Calculated properties

Formula & Symmetry & System & measured & Functional & Remark & Volume [A^3/atom] \\
\hline
triclinic C26H10N4 & P-1 & at 2 GPa & C26H10N4 (P-1) at ambient pressure: volume = 12.45 Å³/atom (100 K, diffraction) & rVV10 & doubtful: the cell isn't fully relaxed & 9.7 \\
monoclinic C2H6Zn & P21/c & - & volume = 10.61 Å³/atom (150 K, diffraction) & rVV10 & - & 9.6 \\
monoclinic S1 Se3 Sn1 Zr1 & P21/m & - & - & rev-vdW-DF2 & - & 25.2 \\
monoclinic Cd2 Hg1 Mg3 Te6 & Cm & -1.5% uniaxial strain along [100] & - & DFT-HSE06 & - & 34.4 \\
monoclinic Ag1 Cu2 Pt1 & P2/c & - & - & PET-MAD-S 1.6 (machine-learned potential) & - & 14.1 \\
epsilon-Ag3Sn & - & - & volume = 18.49 Å³/atom (diffraction) & DFT-PBEsol & - & 18.0 \\
tetragonal ordered GaAs0.875Sb0.125 & I-42m & - & - & SOGGA & - & 23.1 \\
orthorhombic Al1 Pt2 & Pnma & +1.2% biaxial strain in the (010) plane & - & EAM (force field) & doubtful: it relaxed to a cell whose proportions differ from the given one's by over 8% & 15.1 \\
trigonal Cr1 Na1 Se2 & P-3m1 & at 3 GPa & Cr1 Na1 Se2 (R-3m) at ambient pressure: volume = 20.34 Å³/atom (4 K, diffraction) & DFT-HSE06 & - & 19.8 \\
tetragonal Mg1 Na1 Sb1 & P4/nmm & - & volume = 27.57 Å³/atom (diffraction) & PET-OMAD-S+D3(BJ) (machine-learned potential) & - & 25.2 \\
rhombohedral Hg2 Mg3 S1 Te4 & R3m & +2% uniaxial strain along [1-100] & - & PET-OMat-S (machine-learned potential) & - & 33.3 \\
cubic In2 Ni1 O4 & Fd-3m & spins alternating (001) planes & - & DFT-r2SCAN & - & 12.7 \\
CrInTe4 & P2/m & -1.5% uniaxial strain along [010] & - & SevenNet-l3i5 (machine-learned potential) & - & 29.5 \\
Ta3W2Mo3 & Pmmm & -1% biaxial strain in the (001) plane & - & EAM (force field) & - & 16.3 \\
orthorhombic Al2 Co1 Cu2 Ru1 & Fmm2 & - & - & DFT-r2SCAN & - & 13.1 \\
hexagonal In1 Pd3 Sn2 & P-6m2 & - & - & SOGGA11 & - & 21.0 \\
hexagonal Al1 Mn1 Nb1 & P63/mmc & spins alternating (0001) planes & - & HISS & doubtful & 17.0 \\
cubic Pt1 Sn1 Zr6 & Pm-3 & - & - & PET-OMAD-S (machine-learned potential) & - & 20.4 \\
orthorhombic ordered SnS0.2Te0.8 & Imm2 & +1.5% biaxial strain in the (100) plane & - & DFT-PBEsol & - & 30.7 \\
orthorhombic Al3 As1 Ga5 Sb7 & Pmm2 & - & - & DFT-PBEsol & - & 27.9 \\
tetragonal C1 S2 & P42/mnm & at 4 GPa & - & rVV10 & - & 20.3 \\
C6H6N2O2 & Pna21 & - & volume = 9.22 Å³/atom (100 K, diffraction) & rVV10 & - & 9.1 \\
InGa3N2As2 & Cm & at 3 GPa & - & DFT-PBEsol & - & 17.0 \\
tetragonal Br2 Cl4 Cs1 K1 Mn1 & I-4m2 & - & - & DFT-r2SCAN & - & 29.4 \\
Ca2IrO4 & I4/mmm & - & Ca2IrO4 (P-62m): volume = 11.70 Å³/atom (diffraction) & BEEF-vdW & - & 13.3 \\
monoclinic Ag1 Co2 Ni5 & P2 & +1.5% biaxial strain in the (001) plane & - & PET-OMat-S (machine-learned potential) & - & 11.9 \\
tetragonal Hg1 Pb2 Se1 Te2 & I4/mmm & - & - & PET-OMat-S (machine-learned potential) & - & 32.7 \\
tetragonal B1 Rh4 Sc2 Zn2 & I4/mmm & - & - & r2SCAN+SOC & - & 14.2 \\
tetragonal ordered Ge0.5Si0.5O2 & P-421m & - & - & DFT-PBEsol & - & 8.6 \\
AlNbRu2Co2 & Imm2 & - & - & DFT-r2SCAN & - & 13.5 \\
hexagonal In1 N2 Y3 & P63/mmc & at 4 GPa & - & DFT-PBEsol & - & 17.8 \\
tetragonal Ag6 Cd1 Ge1 & P4/mmm & - & - & DFT-PBEsol & - & 17.0 \\